With PET-OMat-S (machine-learned potential), we obtain for MnIrPt2 (space group P4/mmm, tetragonal) (remark: not the ground state) a C44 of 144.9 GPa, a Hill-averaged Poisson ratio of 0.259, a longitudinal wave velocity of the polycrystalline aggregate of 4.455 km s⁻¹, a transverse sound velocity vt of the polycrystalline aggregate of 2.540 km s⁻¹ and a Debye temperature derived from elastic moduli of 342.7 K.
Calculations on FePdNi4 (space group P-3m1, trigonal) (1 + 1 superlattice) with MACE-MPA-0 (machine-learned potential) yield a C44 of 72.58 GPa, a Hill-averaged Poisson ratio of 0.320, a longitudinal wave velocity of the polycrystalline aggregate of 5.717 km s⁻¹, a transverse sound velocity vt of the polycrystalline aggregate of 2.941 km s⁻¹ and a Debye temperature derived from elastic moduli of 427.4 K.
Calculations on B4 ZnO with HSE yield a C44 of 42.86 GPa, a Hill-averaged Poisson ratio of 0.354, a longitudinal wave velocity of the polycrystalline aggregate of 6.052 km s⁻¹, a transverse sound velocity vt of the polycrystalline aggregate of 2.879 km s⁻¹ and a Debye temperature derived from elastic moduli of 421.8 K. Experiment gives it a C44 of 42.47 GPa (single crystal, 300 K), a Poisson's ratio of 0.36 (polycrystal, 298 K), a longitudinal speed of sound of 6350 m/s, a transverse speed of sound of 2.84 km/s (293 K) and a Debye temperature of 416 K (wurtzite, extrapolated to 0 K).
With r²SCAN, we obtain for 2H-GeC a C44 of 134.7 GPa, a Hill-averaged Poisson ratio of 0.166, an empirical Vickers hardness estimate of 24.50 GPa, a longitudinal wave velocity of the polycrystalline aggregate of 8.292 km s⁻¹, a transverse sound velocity vt of the polycrystalline aggregate of 5.248 km s⁻¹ and a Debye temperature derived from elastic moduli of 752.3 K.
Calculations on Mn2CoRhZn4 (space group P4/mmm, tetragonal) (1 + 1 superlattice) with MACE-MPA-0 (machine-learned potential) yield a C44 of 90.02 GPa and a Hill-averaged Poisson ratio of 0.326.
With MACE-MPA-0 (machine-learned potential), we obtain for Zr4IrCu (space group P4/mmm, tetragonal) a C44 of 72.13 GPa, a highest Gamma-point phonon wavenumber of the calculated cell of 208.8 1/cm, a Hill-averaged Poisson ratio of 0.344, a longitudinal wave velocity of the polycrystalline aggregate of 4.934 km s⁻¹, a transverse sound velocity vt of the polycrystalline aggregate of 2.408 km s⁻¹ and a Debye temperature derived from elastic moduli of 299.2 K.
Calculations on Mg4ZnHgAs4 (space group P3m1, trigonal) (1 + 1 superlattice) with PET-OMat-S (machine-learned potential) yield a C44 of 17.07 GPa, a Hill-averaged Poisson ratio of 0.339, a longitudinal wave velocity of the polycrystalline aggregate of 3.936 km s⁻¹, a transverse sound velocity vt of the polycrystalline aggregate of 1.942 km s⁻¹ and a Debye temperature derived from elastic moduli of 233.6 K.
With MACE-MPA-0 (machine-learned potential), we obtain for Ru2BC (space group P-6m2, hexagonal) (1 + 1 superlattice) a C44 of 105.9 GPa, a Hill-averaged Poisson ratio of 0.337, a longitudinal wave velocity of the polycrystalline aggregate of 7.897 km s⁻¹, a transverse sound velocity vt of the polycrystalline aggregate of 3.919 km s⁻¹ and a Debye temperature derived from elastic moduli of 609.9 K.
Calculations on Mg2RuAg (space group P4/mmm, tetragonal) with PET-OMAD-S (machine-learned potential) yield a C44 of 74.09 GPa, a highest Gamma-point phonon wavenumber of the calculated cell of 316.6 1/cm, a Hill-averaged Poisson ratio of 0.285, a longitudinal wave velocity of the polycrystalline aggregate of 5.006 km s⁻¹, a transverse sound velocity vt of the polycrystalline aggregate of 2.746 km s⁻¹ and a Debye temperature derived from elastic moduli of 363.1 K.
Calculations on LaYPt4Ga4 (space group P4/nmm, tetragonal) (2 + 2 superlattice) with SevenNet-0 (machine-learned potential) yield a C44 of 3.18 GPa, a Hill-averaged Poisson ratio of 0.479, a longitudinal wave velocity of the polycrystalline aggregate of 3.195 km s⁻¹, a transverse sound velocity vt of the polycrystalline aggregate of 0.641 km s⁻¹ and a Debye temperature derived from elastic moduli of 81.26 K.
Calculations on NbMo2Co3 (space group P-6m2, hexagonal) with MACE-MPA-0 (machine-learned potential) yield a C44 of 28.25 GPa, a highest Gamma-point phonon wavenumber of the calculated cell of 233.2 1/cm, a Hill-averaged Poisson ratio of 0.412, a longitudinal wave velocity of the polycrystalline aggregate of 5.271 km s⁻¹, a transverse sound velocity vt of the polycrystalline aggregate of 2.043 km s⁻¹ and a Debye temperature derived from elastic moduli of 288.9 K.
With SevenNet-l3i5 (machine-learned potential), we obtain for Ca3Zn (space group P4/mmm) a C44 of 11.86 GPa, a highest Gamma-point phonon wavenumber of the calculated cell of 153.8 1/cm, a Hill-averaged Poisson ratio of 0.267, a longitudinal wave velocity of the polycrystalline aggregate of 3.964 km s⁻¹, a transverse sound velocity vt of the polycrystalline aggregate of 2.235 km s⁻¹ and a Debye temperature derived from elastic moduli of 230.1 K.
Calculations on Ti2GaC (space group R3m, rhombohedral) with SevenNet-0 (machine-learned potential) yield a C44 of 59.61 GPa, a highest Gamma-point phonon wavenumber of the calculated cell of 554.1 1/cm, a Hill-averaged Poisson ratio of 0.305, a longitudinal wave velocity of the polycrystalline aggregate of 6.577 km s⁻¹, a transverse sound velocity vt of the polycrystalline aggregate of 3.482 km s⁻¹ and a Debye temperature derived from elastic moduli of 483.0 K.
Calculations on Lu2H2ClI3 (space group P3m1, trigonal) with MACE-MPA-0+D3(BJ) (machine-learned potential) yield a C44 of 7.67 GPa, a highest Gamma-point phonon wavenumber of the calculated cell of 1133 1/cm and a Hill-averaged Poisson ratio of 0.224.
With SevenNet-l3i5 (machine-learned potential), we obtain for IrNi4 (space group I4/m, tetragonal) a C44 of 129.4 GPa, a Hill-averaged Poisson ratio of 0.350, a longitudinal wave velocity of the polycrystalline aggregate of 5.765 km s⁻¹, a transverse sound velocity vt of the polycrystalline aggregate of 2.768 km s⁻¹ and a Debye temperature derived from elastic moduli of 410.1 K.
Calculations on PdPt2NiSiGe (space group P3m1, trigonal) (1 + 1 superlattice) with MACE-MPA-0 (machine-learned potential) yield a C44 of 56.48 GPa, a highest Gamma-point phonon wavenumber of the calculated cell of 305.8 1/cm, a Hill-averaged Poisson ratio of 0.367, a longitudinal wave velocity of the polycrystalline aggregate of 4.160 km s⁻¹, a transverse sound velocity vt of the polycrystalline aggregate of 1.909 km s⁻¹ and a Debye temperature derived from elastic moduli of 260.7 K.
With PET-OMAD-S (machine-learned potential), we obtain for CuCNSe (space group R3m) a C44 of 7.58 GPa, a highest Gamma-point phonon wavenumber of the calculated cell of 2162 1/cm, a Hill-averaged Poisson ratio of 0.360, a longitudinal wave velocity of the polycrystalline aggregate of 4.204 km s⁻¹, a transverse sound velocity vt of the polycrystalline aggregate of 1.968 km s⁻¹ and a Debye temperature derived from elastic moduli of 246.7 K.
With r²SCAN, we obtain for tetragonal SiS2 (space group I-42d, tetragonal) a C44 of 36.71 GPa, a Hill-averaged Poisson ratio of 0.207, a longitudinal wave velocity of the polycrystalline aggregate of 5.109 km s⁻¹, a transverse sound velocity vt of the polycrystalline aggregate of 3.106 km s⁻¹ and a Debye temperature derived from elastic moduli of 363.1 K.
Calculations on La4Zn2Al (space group R-3m, rhombohedral) with PET-OMat-S (machine-learned potential) yield a C44 of 9.25 GPa, a highest Gamma-point phonon wavenumber of the calculated cell of 206.0 1/cm, a Hill-averaged Poisson ratio of 0.353, a longitudinal wave velocity of the polycrystalline aggregate of 3.005 km s⁻¹, a transverse sound velocity vt of the polycrystalline aggregate of 1.431 km s⁻¹ and a Debye temperature derived from elastic moduli of 155.8 K.
Calculations on CePt4 (space group I4/mmm, tetragonal) with SevenNet-l3i5 (machine-learned potential) yield a C44 of 30.28 GPa, a highest Gamma-point phonon wavenumber of the calculated cell of 185.2 1/cm, a Hill-averaged Poisson ratio of 0.418, a longitudinal wave velocity of the polycrystalline aggregate of 3.585 km s⁻¹, a transverse sound velocity vt of the polycrystalline aggregate of 1.343 km s⁻¹ and a Debye temperature derived from elastic moduli of 170.1 K.
Calculations on CoIr2Si2 (space group P-3m1, trigonal) with MACE-MPA-0 (machine-learned potential) yield a C44 of 87.64 GPa, a highest Gamma-point phonon wavenumber of the calculated cell of 355.4 1/cm, a Hill-averaged Poisson ratio of 0.313, a longitudinal wave velocity of the polycrystalline aggregate of 5.196 km s⁻¹, a transverse sound velocity vt of the polycrystalline aggregate of 2.713 km s⁻¹ and a Debye temperature derived from elastic moduli of 378.9 K.
Calculations on Li2WS3 (space group R-3c, rhombohedral) with PET-OMat-S (machine-learned potential) yield a C44 of 67.48 GPa, a highest Gamma-point phonon wavenumber of the calculated cell of 435.7 1/cm, a Hill-averaged Poisson ratio of 0.214, a longitudinal wave velocity of the polycrystalline aggregate of 5.433 km s⁻¹, a transverse sound velocity vt of the polycrystalline aggregate of 3.278 km s⁻¹ and a Debye temperature derived from elastic moduli of 434.4 K.
Calculations on SrLu2H8 (space group P4/mmm) with PET-OMAD-S (machine-learned potential) yield a C44 of 32.65 GPa, a highest Gamma-point phonon wavenumber of the calculated cell of 1303 1/cm, a Hill-averaged Poisson ratio of 0.211, a longitudinal wave velocity of the polycrystalline aggregate of 4.168 km s⁻¹, a transverse sound velocity vt of the polycrystalline aggregate of 2.521 km s⁻¹ and a Debye temperature derived from elastic moduli of 352.5 K.
With MACE-MPA-0 (machine-learned potential), we obtain for Sc6Ru4FeCo (space group P4/mmm, tetragonal) (1 + 1 superlattice) a C44 of 42.03 GPa, a Hill-averaged Poisson ratio of 0.306, a longitudinal wave velocity of the polycrystalline aggregate of 5.466 km s⁻¹, a transverse sound velocity vt of the polycrystalline aggregate of 2.888 km s⁻¹ and a Debye temperature derived from elastic moduli of 378.8 K.
With MACE-MPA-0 (machine-learned potential), we obtain for Hf4IrNi2Zn (space group R-3m, rhombohedral) a C44 of 26.58 GPa, a highest Gamma-point phonon wavenumber of the calculated cell of 165.0 1/cm, a Hill-averaged Poisson ratio of 0.384, a longitudinal wave velocity of the polycrystalline aggregate of 3.847 km s⁻¹, a transverse sound velocity vt of the polycrystalline aggregate of 1.671 km s⁻¹ and a Debye temperature derived from elastic moduli of 217.1 K.
Calculations on NiSnBi2 (space group P3m1, trigonal) with MACE-MPA-0 (machine-learned potential) yield a C44 of 4.15 GPa, a highest Gamma-point phonon wavenumber of the calculated cell of 178.2 1/cm, a Hill-averaged Poisson ratio of 0.432, a longitudinal wave velocity of the polycrystalline aggregate of 2.486 km s⁻¹, a transverse sound velocity vt of the polycrystalline aggregate of 0.862 km s⁻¹ and a Debye temperature derived from elastic moduli of 92.19 K.
With PET-MAD-S 1.6 (machine-learned potential), we obtain for V4Pt (space group R-3m) a C44 of 75.42 GPa, a Hill-averaged Poisson ratio of 0.344, a longitudinal wave velocity of the polycrystalline aggregate of 5.338 km s⁻¹, a transverse sound velocity vt of the polycrystalline aggregate of 2.605 km s⁻¹ and a Debye temperature derived from elastic moduli of 365.8 K.
With PET-MAD-S 1.6 (machine-learned potential), we obtain for Ta2Ti2WRu3 (space group P4/mmm, tetragonal) (4 + 4 superlattice) a C44 of 71.92 GPa, a Hill-averaged Poisson ratio of 0.304, a longitudinal wave velocity of the polycrystalline aggregate of 4.767 km s⁻¹, a transverse sound velocity vt of the polycrystalline aggregate of 2.530 km s⁻¹ and a Debye temperature derived from elastic moduli of 337.2 K.
With PET-OMat-S (machine-learned potential), we obtain for TiCoPdIn (space group P4/nmm) a C44 of 71.97 GPa, a highest Gamma-point phonon wavenumber of the calculated cell of 229.3 1/cm, a Hill-averaged Poisson ratio of 0.356, a longitudinal wave velocity of the polycrystalline aggregate of 4.731 km s⁻¹, a transverse sound velocity vt of the polycrystalline aggregate of 2.239 km s⁻¹ and a Debye temperature derived from elastic moduli of 301.8 K.
With PET-OMat-S (machine-learned potential), we obtain for ZrNbC (space group P-3m1, trigonal) (2 + 2 superlattice) a C44 of 31.44 GPa, a Hill-averaged Poisson ratio of 0.348, a longitudinal wave velocity of the polycrystalline aggregate of 5.873 km s⁻¹, a transverse sound velocity vt of the polycrystalline aggregate of 2.836 km s⁻¹ and a Debye temperature derived from elastic moduli of 379.5 K.
With MACE-MPA-0 (machine-learned potential), we obtain for Lu2BiO2 (space group I4/mmm) a C44 of 19.36 GPa, a highest Gamma-point phonon wavenumber of the calculated cell of 512.7 1/cm, a Hill-averaged Poisson ratio of 0.318, a longitudinal wave velocity of the polycrystalline aggregate of 3.389 km s⁻¹, a transverse sound velocity vt of the polycrystalline aggregate of 1.752 km s⁻¹ and a Debye temperature derived from elastic moduli of 219.0 K.
Calculations on Ag2SnAs2 (space group P-3m1, trigonal) with SevenNet-0 (machine-learned potential) yield a C44 of 27.23 GPa, a highest Gamma-point phonon wavenumber of the calculated cell of 146.9 1/cm, a Hill-averaged Poisson ratio of 0.367, a longitudinal wave velocity of the polycrystalline aggregate of 3.337 km s⁻¹, a transverse sound velocity vt of the polycrystalline aggregate of 1.529 km s⁻¹ and a Debye temperature derived from elastic moduli of 181.5 K.